[PET-OMat-S (machine-learned potential)] monoclinic ordered NiGe₀.₂₅Si₀.₇₅ in Pm: enthalpy of formation = -0.42 eV atom⁻¹
[PET-OMAD-S (machine-learned potential)] rhombohedral ZnCdAsI in R3m, -3% isotropic strain within the (0001) plane: mean atomic volume = 29.2 Å³ per atom
[MACE-MPA-0 (machine-learned potential)] rhombohedral Sb in R-3m, +1% biaxial strain in the (0001) plane (remark: without LO-TO splitting): highest optical phonon frequency at Γ = 161 cm-1 [expt.: unstrained Sb (rhombohedral beta-phase (grey arsenic type), R-3m): highest zone-centre phonon 149.2 cm⁻¹ (Raman spectroscopy)]
[DFT (LDA)] orthorhombic sodium metathioborate (NaBS₂) in Pmc2₁: mean atomic volume = 20.2 Å³ per atom [expt.: NaBS2 (R-3c): volume 20.65 Å³/atom (diffraction)]
[PET-MAD-S 1.6 (machine-learned potential)] HfSiO4 in R-3m, -0.75% biaxial strain in the (0001) plane: total energy per atom referenced to zero strain = 0.991 meV/atom, average in-plane stress (σxx + σyy)/2 (tensile > 0) = -0.927 GPa
[DFT-PBEsol] alpha-PbO2-type titanium(IV) oxide: mean atomic volume = 10.2 Å³ per atom [expt.: TiO2 (P42/mnm): volume 10.41 Å³/atom (diffraction)]
[DFT-PBE] Cu in Fm-3m, +0.8% uniaxial strain along [110]: mean atomic volume = 12.1 Å³ per atom [expt.: unstrained Cu (Fm-3m): volume 11.81 Å³/atom (diffraction)]
[PET-MAD-S 1.6 (machine-learned potential)] hexagonal CaAgAs (calcium silver arsenide) in P6̄2m, +0.8% isotropic strain within the (0001) plane: total energy per atom referenced to zero strain = 1.042 meV/atom, average in-plane stress (σxx + σyy)/2 (tensile > 0) = 0.961 GPa
[HSE06@PBE] monoclinic LiAlW₂O₈ (lithium aluminum tungsten oxide) in P2, -0.75% isotropic strain within the (100) plane: calculated min. direct gap = 5.005 eV
[vdW-DF-cx] orthorhombic HgCdSSe in Pmm2, +2.4% isotropic strain within the (001) plane: total energy per atom referenced to zero strain = 3.202 meV/atom, average in-plane stress (σxx + σyy)/2 (tensile > 0) = 0.764 GPa
[DFT (LDA)] trigonal Ni₂Al intermetallic in P3̄m1, +2% isotropic strain within the (112̄0) plane: density of states within about 0.2 eV of the Fermi energy = 0.520 states/eV per atom, total energy per atom referenced to zero strain = 9.557 meV/atom, average in-plane stress (σxx + σyy)/2 (tensile > 0) = 6.796 GPa
[DFT-PBE] Sn2GeSi3N8 in Pm, +1.2% uniaxial strain along [001] (remark: doubtful): hole conductivity effective mass (directional harmonic mean) = 2.468 m_0
[PET-MAD-S 1.6 (machine-learned potential)] SnPb2C3 in Imm2: lowest zone-center optical phonon frequency (negative if imaginary) = 78.36 cm-1
[DFT (LDA)] tetragonal ordered HgSe₀.₈Te₀.₂ in I4̄m2, +2% [001] uniaxial strain: total energy per atom referenced to zero strain = 0.811 meV/atom, uniaxial stress (tension positive) = 0.454 GPa
[DFT-PBEsol] bcc nickel: ρ = 9.311 g/cm^3, mean nearest-neighbour distance = 2.387 Å, a = 2.756 Å, minimum pair distance r_min around Ni sites = 2.387 Å [expt.: Ni (bcc, Im-3m): a = 2.82 Å (film, for GaAs(001), epitaxial on GaAs(001), grown at 170 K); Ni (cubic, Fm-3m): density 8.9 g/cm³ (293 K)]
[PET-OMAD-S (machine-learned potential)] hexagonal CdZn₂O₃ (cadmium zinc oxide) in P6₃mc: mean atomic volume = 13.1 Å³ per atom
[DFT-PBE] orthorhombic FeIrP (iron iridium phosphide) in Amm2: maximum first-shell Ir–neighbour separation r_max = 3.083 Å
[DFT-PBE] trigonal Cd₂AsCl in P3m1, (0001)-plane biaxial strain: +2%, cell clamped out of plane (remark: doubtful): maximum first-shell Cd–neighbour separation r_max = 2.868 Å
[DFT-PBE] rock-salt cadmium(II) sulfide in Fm3̄m: ρ = 5.766 g/cm^3, mean nearest-neighbour distance = 2.750 Å, a = 5.501 Å, minimum pair distance r_min around Cd sites = 2.750 Å [expt.: a = 5.464 Å (powder); CdS (hexagonal, P63mc): density 4.83 g/cm³ (293 K)]
[PET-MAD-S 1.6 (machine-learned potential)] SnGeO4 in P21/c, +0.8% biaxial strain in the (001) plane: lowest zone-center optical phonon frequency (negative if imaginary) = 75.01 cm-1
[DFT-r2SCAN] InGaSe2Te in Cm: density of states within about 0.2 eV of the Fermi energy = 0.164 states/eV per atom
[DFT-PBE] cubic ZrHfLaNaO₆ in F4̄3m, with the lattice vectors of NaLaHfTiO₆ (remark: doubtful): hole conductivity effective mass (directional harmonic mean) = 1.431 m_0
[DFT-PBEsol] rhombohedral ordered Mg₀.₅Zn₀.₅Te in R3m: mean atomic volume = 30.6 Å³ per atom
[DFT-PBEsol] tetragonal Sr₂TiNbO₆ (strontium titanium niobium oxide) in P4/mmm (remark: without LO-TO splitting): highest optical phonon frequency at Γ = 679 cm-1
[LDA (VWN)] rhombohedral Sc₂RuBiO₆ (scandium ruthenium bismuth oxide) in R3: calculated band gap = 0.00 eV
[DFT-PBEsol] trigonal Cd₂ZnSe₃ (cadmium zinc selenide) in P3m1, -0.75% isotropic strain within the (112̄0) plane: hole conductivity effective mass (directional harmonic mean) = 0.190 m_0, total energy per atom referenced to zero strain = 0.852 meV/atom, average in-plane stress (σxx + σyy)/2 (tensile > 0) = -0.596 GPa
[rev-vdW-DF2] orthorhombic ordered Ta₀.₅Nb₀.₅C in Ama2 (remark: doubtful: it includes the strain energy of another functional's geometry): E_rel (reference: P6̄m2 ordering, 25% unlike pairs) = 0.346 meV/atom
[PET-MAD-S 1.6 (machine-learned potential)] rhombohedral Pt₃IrAl₄ intermetallic in R3, -1% [0001] uniaxial strain: mean atomic volume = 14.3 Å³ per atom
[WC] alpha-aluminum trifluoride, under 4 GPa pressure (remark: doubtful): hole conductivity effective mass (directional harmonic mean) = 8.328 m_0
[DFT (LDA)] trigonal SnHf₃O₈ (tin hafnium oxide) in P3m1, +0.8% isotropic strain within the (0001) plane: a = 6.321 Å, c lattice constant = 10.12 Å, ρ = 3.711 g/cm^3, mean nearest-neighbour distance = 1.920 Å, distance from hafnium to the closest atom in its first coordination shell = 1.910 Å, maximum first-shell Hf–neighbour separation r_max = 1.928 Å
[DFT-PBEsol] Rb2VPAs in Immm, at 4.5 GPa: net magnetization = 0.40 μB/atom
[r2SCAN+rVV10] L12 TiPd3 in Pm-3m: enthalpy of formation = -0.67 eV atom⁻¹ [expt.: TiPd3 (P63/mmc): formation enthalpy -260 kJ/mol (powder, direct synthesis calorimetry)]